First-principles data

At the DFT-PBEsol level, antifluorite Rb2S (Fm-3m, #225) (remark: doubtful) shows a harmonic mean of the directional hole effective masses of 2.480 m₀.
According to DFT-r2SCAN, AgCuSn3 (P3m1) has a density of states N(E) averaged over approximately E_F ± 0.2 eV of 0.413 states/eV per atom.
According to HSEsol, GaInN2 (P3m1, #156) has a calculated energy gap of 1.40 eV. Experiment gives In0.5Ga0.5N (alloy, wurtzite, P63mc) a band gap of 1.75 eV (film, 295 K, optical absorption).
According to DFT-PBEsol, HfSiC2 (P3m1) (-0.8% biaxial strain in the (0001) plane) has a cell parameter a of 3.338 Å, a c lattice constant of 5.366 Å, a density of 7.396 g/cm3, an avg. NN distance r_NN of 1.943 Å, a minimum first-shell coordination distance d_min of C of 1.851 Å and a maximum distance from C to its first-shell neighbors of 2.234 Å.
According to rSCAN, half-Heusler LiAlSi (10 GPa) (remark: doubtful: the gap is so narrow that the bands may be crossed or inverted) has a calculated energy gap of 0.11 eV.
At the GW (G0W0@PBE) level, AlBN2 (R3m, #160) ((11-20) biaxial strain, ε_∥ = -3%, ε_⊥ = 0) shows a calculated energy gap of 4.57 eV.
At the DFT-r2SCAN level, TaCoNiAl (P4mm, #99) shows a ΔH_f of -0.37 eV/atom.
At the WC level, cubic BaF2 (Fm-3m, #225) (under biaxial strain of -3% in the (111) plane) shows a volume of 19.0 Å³/atom. Experiment gives unstrained BaF2 (Fm-3m) a volume of 19.86 Å³/atom (diffraction).
At the DFT (LDA) level, InGa2N3 (P3m1, #156) shows a volume of 12.3 Å³/atom.
At the DFT-PBE level, tetragonal CsO2 (I4/mmm, #139) shows a density of states N(E) averaged over approximately E_F ± 0.2 eV of 2.171 states/eV per atom and an average Fermi velocity of 0.910 10⁵ m/s.
According to DFT-r2SCAN, Pt2Cu (P-3m1, #164) has a volume of 14.2 Å³/atom.
At the DFT-PBEsol level, MoSiC2 (P-4m2, #115) shows a directionally averaged resistivity–mean free path product of 7.952 10⁻¹⁶ Ω m², a product of resistivity and electron mean free path in the ab plane of 7.469 10⁻¹⁶ Ω m², an out-of-plane (c-axis) ρλ product of 9.132 10⁻¹⁶ Ω m², a ν (Hill average) of 0.380, a polycrystalline P-wave velocity of 7.413 km s⁻¹ and a transverse acoustic velocity v_T in polycrystalline form of 3.260 km s⁻¹.
According to PET-OMat-S (machine-learned potential), TiSiC2 (R3m, #160) has a bulk modulus B of 172 GPa.
At the DFT-r2SCAN level, alpha-Pt2Si shows a ρ(300 K) of 4.2 μΩ-cm. As measured, Pt2Si (I4/mmm) has a resistivity of 35.2 μΩ cm (film, 295 K, four-point probe).
At the PET-OMAD-S (machine-learned potential) level, AuCu3-type ScIn3 (Pm-3m) (remark: without LO-TO splitting) shows a highest-frequency Γ mode without LO–TO splitting of 185 cm⁻¹.
According to DFT-PBE, rock-salt HfC has a volume of 12.5 Å³/atom.
At the DFT-PBE level, Pt2Al3 (P-3m1, #164) (+1% [0001] uniaxial strain, lateral dimensions fixed) shows a density of states N(E) averaged over approximately E_F ± 0.2 eV of 0.176 states/eV per atom, a strain-induced change in total energy of 1.550 meV per atom and a uniaxial stress σ (positive in tension) of 3.010 GPa.
According to PET-OMAD-S (machine-learned potential), Ga3P2As (I-4m2, #119) (remark: without LO-TO splitting) has a highest-frequency Γ mode without LO–TO splitting of 354 cm⁻¹.
At the SevenNet-l3i5 (machine-learned potential) level, rock-salt LaTe (Fm-3m, #225) shows a ΔH_f of -1.60 eV/atom. When it is measured, the formation enthalpy is -279.2 kJ/mol (298 K, Knudsen effusion mass spectrometry).
According to DFT-r2SCAN, PtCu2 (P-3m1, #164) has a product of resistivity and electron mean free path in the ab plane of 7.187 10⁻¹⁶ Ω m² and an out-of-plane (c-axis) ρλ product of 11.09 10⁻¹⁶ Ω m².
At the DFT-PBEsol level, AgCuAl3 (P3m1, #156) shows a cell parameter a of 4.217 Å, a c lattice constant of 5.190 Å, a density of 5.243 g/cm3 and an avg. NN distance r_NN of 2.503 Å.
At the PET-MAD-S 1.6+D3(BJ) (machine-learned potential) level, rock-salt NaF (Fm-3m, #225) shows a mean κ_lat (T = 300 K) of 24.22 W m-1 K-1 and a Tr(κ_L)/3 at 300 K with zero isotopic mass variance of 24.22 W m-1 K-1. Experimentally, it has a thermal conductivity of 10.5 W/(m K) (polycrystal, 273 K, pressed at 8000 atm).
At the DFT-PBEsol level, AlB2-type ZrB2 (P6/mmm) shows an elastic tensor component C33 of 455.7 GPa, an elastic tensor component C44 of 265.1 GPa, a highest Gamma-point phonon wavenumber of the calculated cell of 781.3 cm⁻¹, a ν (Hill average) of 0.134, a polycrystalline P-wave velocity of 9.635 km s⁻¹ and a transverse acoustic velocity v_T in polycrystalline form of 6.265 km s⁻¹. As measured, ZrB2 (P6/mmm) has a C33 of 436.1 GPa (single crystal, 300 K), a C44 of 247.5 GPa (single crystal, 300 K) and a Poisson's ratio of 0.144 (AlB2 type).
According to DFT-PBEsol, NaLi3O2 (Pn-3m) has a volume of 10.0 Å³/atom.